Calculations on As3Ga4P [No. 215] with G0W0 with spin-orbit coupling yield a computed band gap of 1.7 eV. When As3Ga4P (alloy, F-43m) is measured, the band gap is 1.72 eV (film, photoluminescence).
Calculations on S3Sr2Zn [No. 62] with GGA-PBEsol yield a net magnetic moment μ of 0.0 μ_B/atom.
Calculations on B2Co5FeSc2 [No. 127] with r²SCAN yield a bulk modulus K of 191 GPa.
With r²SCAN, we obtain for Al2Ni [No. 225] (spin-orbit: if heavy) an ω_log of 23.7 meV and a λ × mean-squared phonon energy from r2SCAN (SOC correction included, if any) of 261 meV².